First-principles data

* wurtzite BP (P63mc), -1% biaxial strain in the (0001) plane: DFT (r2SCAN) volume 11 Å^3/atom [experiment: unstrained BP (F-43m): volume 11.77 Å³/atom (diffraction)]
* MoP₂ (molybdenum diphosphide) (C2/m): AM05 electronic density of states near the Fermi level (within about 0.2 eV) 0.216 states/eV per atom
* NaBiSe₂ (R3̄m), at the lattice parameters of NaErSe₂: hybrid DFT (HSE06) computed E_gap 1.7 eV
* NO₂ (nitrogen dioxide) (P1̄), pressurized to 8 GPa: optPBE-vdW volume 10 Å^3/atom [experiment: NO2 (P21/c) at ambient pressure: volume 13.54 Å³/atom (228 K, diffraction)]
* NaSnAs (P6₃mc): rev-vdW-DF2 volume 27 Å^3/atom
* Sc₂FePd (P4/mmm): r2SCAN+SOC electronic density of states near the Fermi level (within about 0.2 eV) 0.236 states/eV per atom
* MgZnTiSnO6 (R3): AM05 hole conductivity effective mass (directional harmonic mean) 1.492 mₑ
* LiSc₂NbO₆ (R3): PBEsol0+SOC (remark: without LO-TO splitting) highest optical phonon frequency at Γ 761 1/cm
* HfW2O8 (P-3m1), +1.6% biaxial strain in the (0001) plane: r2SCAN+D3(BJ) (remark: doubtful: it relaxed to a cell whose proportions differ from the given one's by over 8%) E_strained − E_unstrained 2.855 meV per atom, mean in-plane stress σ∥ (positive = tensile) 1.736 GPa
* Mg4GeSe5 (I4/m): hybrid DFT (HSE06) computed Eg^dir 1.738 eV
* Sc₂HfGa (P4/mmm): SG4 volume 20 Å^3/atom
* BaCo₂F₆ (P3̄1m), +1.6% [112̄0] uniaxial strain: MACE-MPA-0 (machine-learned potential) E_strained − E_unstrained 0.616 meV per atom, uniaxial stress σ (positive in tension) 0.746 GPa
* Mn3FeNi2 (P4/mmm), -1.5% biaxial strain in the (110) plane: BLYP (remark: doubtful: the cells may be in different spin or electronic states, so their differences needn't come from the stated change) electronic density of states near the Fermi level (within about 0.2 eV) 0.873 states/eV per atom, spin polarisation near the Fermi level 11.59 %, maximum spin magnetic moment on a single atom 3.395 μ_B
* LiBa₂CuBi₂ (P6̄m2): DFT-PBEsol volume 31 Å^3/atom
* Au₂P₂Se₃S (P1): r2SCAN+D3(BJ) electronic density of states near the Fermi level (within about 0.2 eV) 0.094 states/eV per atom
* MgHg6Te7 (R3m): PBEsol+D3(BJ) (remark: doubtful: it includes the strain energy of another functional's geometry) formation energy -0.1 eV atom⁻¹
* ScRhPtAu (Pmmm): SCAN+rVV10 formation energy -0.9 eV atom⁻¹
* Ti₃Ir₂Ga₃ (P6̄2m): DFT (r2SCAN) lattice constant a 7.003 Å, cell length c 2.961 Å, mass density 9.733 g/cm3, ⟨dNN⟩ 2.656 Å, average distance from Ir to its 11 nearest neighbors 2.706 Å
* AgNCO (R-3), at 4 GPa: DFT (r2SCAN) (remark: without LO-TO splitting) highest optical phonon frequency at Γ 2204 1/cm
* Lu₃CuO₆ (P1̄): DD-r2SCANH+SOC computed Eg^dir 2.712 eV
* GeSn₈C (R3m): DFT (LDA) (remark: doubtful: it includes the strain energy of another functional's geometry) formation energy 0.4 eV atom⁻¹
* PdNiGaAl (P4mm): DFT-PBEsol B0 171 GPa
* delafossite ScCuO₂ (R3̄m): MACE-MPA-0 (machine-learned potential) lowest ω_opt(Γ) (< 0 if imaginary) 127.7 1/cm
* SrCa₃Zn₂ (P4mm): OFR2 electronic density of states near the Fermi level (within about 0.2 eV) 0.806 states/eV per atom
* TiZrTaSe₆ (P3m1): r2SCAN+rVV10 volume 23 Å^3/atom
* MgZn₄SeTe₄ (Imm2): TASK hole conductivity effective mass (directional harmonic mean) 0.371 mₑ
* FePd3 (I4/mmm): EAM (force field) elastic constant C44 84.12 GPa, Poisson's ratio (Hill) 0.371, longitudinal wave speed cL in a polycrystal 4.958 km s⁻¹, polycrystalline shear wave velocity 2.244 km s⁻¹, ΘD (elastic) 312.6 K
* LaZnAl (Ima2): DFT-PBEsol electronic density of states near the Fermi level (within about 0.2 eV) 0.482 states/eV per atom, ħω_p (directional average) 2.109 eV, mean ρ0 × λ over crystal directions 40.27 10⁻¹⁶ Ω m²
* PtGeSi (F4̄3m): hybrid DFT (HSE06) formation energy 0.0 eV atom⁻¹
* GaAu₂Cu₉ (P3̄m1): MACE-MPA-0 (machine-learned potential) elastic constant C44 34.79 GPa, Poisson's ratio (Hill) 0.356, longitudinal wave speed cL in a polycrystal 4.153 km s⁻¹, polycrystalline shear wave velocity 1.964 km s⁻¹, ΘD (elastic) 277.7 K
* Y₃HfZn₄ (P4/mmm): MACE-MPA-0 (machine-learned potential) B0 58 GPa
* TaSnSe₂ (P6̄m2): DFT-PBEsol bulk resistivity at room temperature 42 micro-ohm cm